compound, symmetry, system, lab value, functional, remark, result
KNaFeF₄, "I4mm, tetragonal", "+2% uniaxial strain along [001], other dimensions held", -, SevenNet-l3i5+D3(BJ) (machine-learned potential), -, "energy relative to the unstrained cell 1.610 meV/atom; uniaxial stress, positive in tension 1.639 GPa"
SnSiGe₂, "I4̄2d, tetragonal", -3% biaxial strain in the (001) plane, -, PET-OMAD-S (machine-learned potential), -, "energy relative to the unstrained cell 12.95 meV/atom; mean in-plane stress, positive in tension -2.971 GPa"
Y₂ScGaN₄, "R3̄m, rhombohedral", on the lattice of Y2ScInN4, -, PBE0, -, calculated smallest direct gap 3.214 eV
Na2CoAlO4, C2/m, -0.8% uniaxial strain along [001], -, PET-MAD-S 1.6 (machine-learned potential), -, "energy relative to the unstrained cell 0.534 meV/atom; uniaxial stress, positive in tension -2.334 GPa"
MgCdSi, "I4̄m2, tetragonal", -, -, DFT-PBEsol, -, density of states within about 0.2 eV of the Fermi level 0.473 states/eV per atom; mean Fermi velocity 7.176 10⁵ m/s
GaAl₂PAs₂, "I4̄m2, tetragonal", "+3% biaxial strain in the (001) plane, other dimensions held", -, PBE0@PBE, -, calculated band gap 2.20 eV
Ti₂CN, "P4/mmm, tetragonal", +3% biaxial strain in the (001) plane, -, rSCAN, doubtful: it includes the strain energy of another functional's geometry, energy relative to the unstrained cell 22.14 meV/atom
ZrCuP, "P6̄2m, hexagonal", -, -, SevenNet-l3i5 (machine-learned potential), -, elastic constant C44 64.02 GPa; Poisson's ratio (Hill average) 0.354; longitudinal speed of sound in a polycrystal 5.408 km/s; transverse speed of sound in a polycrystal 2.570 km/s; elastic Debye temperature 347.7 K
Au₃Ag₂Sn, "C2/m, monoclinic", "-1.5% biaxial strain in the (001) plane, other dimensions held", -, DFT (r2SCAN), -, calculated band gap 0.00 eV
SnGe3, R3m, -, -, DFT-PBEsol, -, density of states within about 0.2 eV of the Fermi level 0.066 states/eV per atom
Si₂P₂O, "Cmc2₁, orthorhombic", -, -, DFT-PBE, without LO-TO splitting, top optical phonon 866 cm-1
Ga₆AlAs₆Sb, "Cm, monoclinic", at 4 GPa, -, GFN1-xTB (tight binding), -, volume 22.9 Å³/atom
neodymium oxychloride (NdOCl), "Cmme, orthorhombic", -2% uniaxial strain along [100], -, DFT-PBE, -, "largest spin moment on one atom 2.826 μB; energy relative to the unstrained cell 2.860 meV/atom; uniaxial stress, positive in tension -2.380 GPa"
NaAg₂PS₄, "P4̄2₁m, tetragonal", -, -, PBE+D4, -, highest zone-centre vibration of the computed cell 531.7 cm⁻¹; energy relative to the I-42m order 70.93 meV/atom
LuYAl2O6, R32, -2% biaxial strain in the (0001) plane, -, DFT-PBE, -, volume 9.9 Å³/atom
cubic perovskite BaGeO3, Pm-3m, at 4 GPa, -, MACE-MPA-0 (machine-learned potential), -, volume 12.3 Å³/atom
ScGe₂SbTe₅, "P3m1, trigonal", +4.5% shear strain between [1-100] and [0001], -, DFT (LDA), -, calculated smallest direct gap 0.491 eV
Ba₂InSbSe₅, "Cmc2₁, orthorhombic", +2.25% uniaxial strain along [001], "unstrained Ba2InSbSe5 (Cmc21): volume 29.56 Å³/atom (153 K, diffraction)", SevenNet-0+D3(BJ) (machine-learned potential), -, volume 30.0 Å³/atom
gamma-silicon nitride, "Fd3̄m, cubic", +1.2% biaxial strain in the (001) plane, -, GFN1-xTB (tight binding), -, "hole mass (harmonic mean over directions) 0.877 m_e; energy relative to the unstrained cell 4.070 meV/atom; mean in-plane stress, positive in tension 5.900 GPa"
CsAu₃Se₂, "P3̄m1, trigonal", -, -, DFT-PBE, -, calculated band gap 2.22 eV
K₂HgF₄, "I4/mmm, tetragonal", -, -, DFT (LDA), without LO-TO splitting, top optical phonon 432 cm-1
FeB-type hafnium monosilicide, -, -, "a = 6.889, b = 3.772, c = 5.223 Å (diffraction, on the paper's own axes), density 10.28 g/cm³ (X-ray)", DFT-PBEsol, -, lattice constant a 6.825 Å; lattice constant b 3.759 Å; lattice constant c 5.201 Å; density 10.28 g/cm³; mean distance to the nearest neighbour 2.567 Å
rock-salt lithium chloride, "Fm3̄m, cubic", -0.8% uniaxial strain along [001], -, PET-OMat-S (machine-learned potential), -, "energy relative to the unstrained cell 0.124 meV/atom; uniaxial stress, positive in tension -0.306 GPa"
RuIrSi₄, "R3̄m, rhombohedral", -0.5% biaxial strain in the (0001) plane, -, DFT-PBE, -, volume 15.4 Å³/atom
Cu₄In₃AlO₈, "P2/m, monoclinic", at 4 GPa, -, DFT (r2SCAN), -, lattice constant a 5.499 Å; lattice constant b 3.142 Å; lattice constant c 11.63 Å; density 6.296 g/cm³; mean distance to the nearest neighbour 1.894 Å; shortest distance from O to its first shell of neighbours 1.828 Å
Hf2PtNiGe2, P-4m2, -1% biaxial strain in the (001) plane, -, PW91, -, calculated smallest direct gap 0.573 eV
HfZrSn₂O₈, "Pmmm, orthorhombic", -, -, DFT (LDA), -, mean electron mass 0.30 m_e
Ba2CaOsO6, Fm-3m, at 6 GPa, -, TPSS, -, density of states within about 0.2 eV of the Fermi level 0.453 states/eV per atom; spin polarisation near the Fermi level 85.82 %; largest spin moment on one atom 1.294 μB
SnCdO₂, "P4mm, tetragonal", -, -, vdW-DF2, -, volume 20.0 Å³/atom
BiFeO3, R3m, -, "BiFeO3 (perovskite, R3c): ordered moment 3.7 μB (for Fe, neutron diffraction)", LAK, -, density of states within about 0.2 eV of the Fermi level 0.163 states/eV per atom; spin polarisation near the Fermi level -13.32 %; largest spin moment on one atom 4.192 μB
NbWMo2S8, Pmm2, -2% biaxial strain in the (010) plane, -, PBE+D3(BJ), -, "density of states within about 0.4 eV of the Fermi level 0.237 states/eV per atom; energy relative to the unstrained cell 12.52 meV/atom; mean in-plane stress, positive in tension -5.880 GPa"
Ni₃Ge₃Si₄, "Im3̄m, cubic", -, -, DFT-PBE, -, largest spin moment on one atom 0.000 μB